{"formula": "SiGe", "sg": "P3m1", "xc": "SCAN", "theoretical band gap [eV]": 0.60, "expt.": "Si0.5Ge0.5 (alloy, amorphous): optical gap = 1.43 eV (film, hydrogenated a-Si,Ge:H, about 50 at.% Ge, magnetron sputtered, Tauc plot)"}
{"formula": "Hf₂Pd", "sg": "I4/mmm", "case": "at the lattice parameters of Ti₂Pd", "xc": "PBE", "theoretical band gap [eV]": 0.00}
{"formula": "NaFeF3", "sg": "Cmcm", "xc": "PBE", "remark": "doubtful: the gap is so narrow that the bands may be crossed or inverted", "theoretical band gap [eV]": 0.13}
{"formula": "ordered In₀.₅Al₀.₅P", "sg": "P4̄m2", "case": "[001] axis strained uniaxially by -0.5%", "xc": "PBE0@PBE", "theoretical band gap [eV]": 2.93, "expt.": "In0.5Al0.5P (alloy, F-43m): smallest direct gap = 2.69 eV (film, 5 K)"}
{"formula": "Pb₂SnTiO₆", "sg": "Amm2", "case": "+1% biaxial strain parallel to (001), zero out-of-plane strain", "xc": "WC", "theoretical band gap [eV]": 1.96}
{"formula": "Si2CGe", "sg": "I-42d", "case": "+2% biaxial strain in the (001) plane, other dimensions held", "xc": "LDA", "theoretical band gap [eV]": 0.33}
{"formula": "AuAg", "sg": "Pm", "xc": "r2SCAN", "theoretical band gap [eV]": 0.00}
{"formula": "K2AgInF6", "sg": "Fm-3m", "xc": "HSE06@PBE", "theoretical band gap [eV]": 3.39}
{"formula": "In₃GaP₂As₂", "sg": "Cm", "case": "uniaxial strain ∥ [010]: +1%, transverse dimensions constant", "xc": "PBEsol", "theoretical band gap [eV]": 0.17}
{"formula": "ordered Ge₀.₇₅Si₀.₂₅", "sg": "R3̄m", "case": "biaxial ε∥ = +1%, (0001) plane", "xc": "r2SCAN", "theoretical band gap [eV]": 0.57}
{"formula": "YScInN₃", "sg": "C2/m", "case": "applied [010]–[001] shear of +2.25%", "xc": "LDA", "theoretical band gap [eV]": 1.07}
{"formula": "Zr2GeSiS2", "sg": "P-4m2", "case": "+0.8% biaxial strain in the (001) plane", "xc": "PBEsol", "theoretical band gap [eV]": 0.00}
{"formula": "Mg₃Zn₂CdO₆", "sg": "Pm", "xc": "HSE06@PBE", "theoretical band gap [eV]": 2.79}
{"formula": "w-boron nitride", "case": "[11̄00] axis strained uniaxially by -2.4%", "xc": "GW (G0W0@PBEsol)", "theoretical band gap [eV]": 6.54, "expt.": "unstrained BN (hexagonal, P63/mmc): band gap = 5.95 eV (single crystal, direct, estimated from experiment)"}
{"formula": "LaCuOSe", "sg": "P4/nmm", "xc": "PBE", "theoretical band gap [eV]": 1.52, "expt.": "band gap = 2.8 eV (ZrCuSiAs type)"}
{"formula": "2H-carborundum", "sg": "P6₃mc", "xc": "PBEsol", "theoretical band gap [eV]": 2.15, "expt.": "band gap = 3.3 eV (2H)"}
{"formula": "Na2H2SbCl", "sg": "Pm", "xc": "GW (G0W0@PBE)", "theoretical band gap [eV]": 1.59}
{"formula": "WMoN2", "sg": "P3m1", "case": "P3m1 order with 12% unlike pairs", "xc": "revTPSS", "theoretical band gap [eV]": 0.00}
{"formula": "ordered NiSi₀.₂₅Ge₀.₇₅", "sg": "Pm", "case": "biaxial ε∥ = -0.8%, (100) plane", "xc": "LDA", "theoretical band gap [eV]": 0.00}
{"formula": "fluorite-type PtGa₂", "xc": "revPBE", "theoretical band gap [eV]": 0.00, "expt.": "band gap = 0 eV (CaF2 type, a metal, no gap)"}
{"formula": "ScGaO₃", "sg": "R3̄", "case": "at the lattice parameters of InGaO₃", "xc": "HSE06", "theoretical band gap [eV]": 5.52}
{"formula": "tantalum(V) oxide", "sg": "I4/mmm", "xc": "PBEsol0", "theoretical band gap [eV]": 3.78, "expt.": "Ta2O5 (phase not stated): band gap = 3.9 eV"}
{"formula": "Ti2CSn MAX phase", "sg": "P63/mmc", "xc": "r2SCAN", "theoretical band gap [eV]": 0.00}
{"formula": "MgAl2O4", "sg": "R3m", "case": "-1.5% biaxial strain in the (0001) plane", "xc": "PBE", "theoretical band gap [eV]": 4.48}